Crystal; Space group; System; experiment; Theory; Volume [Å³ per atom]
Al3Ru3Ti2; P-4m2, #115; -1.6% (100) biaxial strain; -; DFT (PBE); 14.5
Ba2LaFe3O7; Fmmm; -; -; PBE+U; 14.9
PdHf2H2; I4/mmm, #139; -1.5% (001) biaxial strain; -; DFT (PBE); 12.5
Ge2Si3; Cm; at 2 GPa; -; GFN1-xTB (tight binding); 22.4
CuCo; Cmmm, #65; -; -; DFT (PBEsol); 11.1
Ni3Co2Fe5; P4/mmm, #123; -; -; MACE-MPA-0 (machine-learned potential); 11.5
cubic double perovskite AlSr2SbO6; -; +1.5% axial strain in the [110] direction; -; DFT (PBE); 12.2
Sn4S3Se2Te3; Pm, #6; -3.6% axial strain in the [010] direction; -; PBE+D3(BJ); 26.3
GaAlSc4N6; C2/m, #12; +1.6% (001) biaxial strain; -; PET-OMat-S (machine-learned potential); 11.1
CoNiGeSi; Pmm2; -1.5% uniaxial strain along [100]; -; DFT (PBEsol); 11.8
Bi5SbSe3Te3; P3m1, #156; -; -; GFN1-xTB (tight binding); 27.9
TiWS4; Imma, #74; 15 GPa; -; DFT (PBEsol); 15.1
Ca3Hf3Cd2C2; P-4m2; -1.5% biaxial strain in the (001) plane; -; DFT (PBEsol); 20.3
CdLiF3; Pm-3m, #221; -; -; PET-MAD-S 1.6 (machine-learned potential); 16.3
Cd3Sn3SeS2Te3; Cm, #8; -; -; rVV10; 27.9
ZnCd2Se3; P3m1, #156; +1.5% (11-20) biaxial strain; -; DFT (PBEsol); 26.6
barium disilicide (BaSi2); P6/mmm, #191; -; volume 26.87 Å³/atom (diffraction); r²SCAN+D3(BJ); 24.8
Al3As2Sb; P3m1, #156; -; -; r²SCAN+D3(BJ); 24.7
ZnCdSSe; P3m1, #156; -3% (0001) biaxial strain; -; Stillinger-Weber (force field); 22.5
MgAu3; Pm-3m, #221; -; MgAu3 (Cmcm): volume 16.92 Å³/atom (diffraction); PET-OMat-S (machine-learned potential); 17.8
perovskite cesium calcium chloride; -; -; -; DFT (PBE); 32.6
MoTiN2; P6_3/mmc, #194; -; -; MACE-MPA-0 (machine-learned potential); 9.9
Cr5Sm3GeO14; P3, #143; -; -; PBE+U; 12.9
ZrMoW2S8; P-6m2, #187; -; -; rev-vdW-DF2; 18.9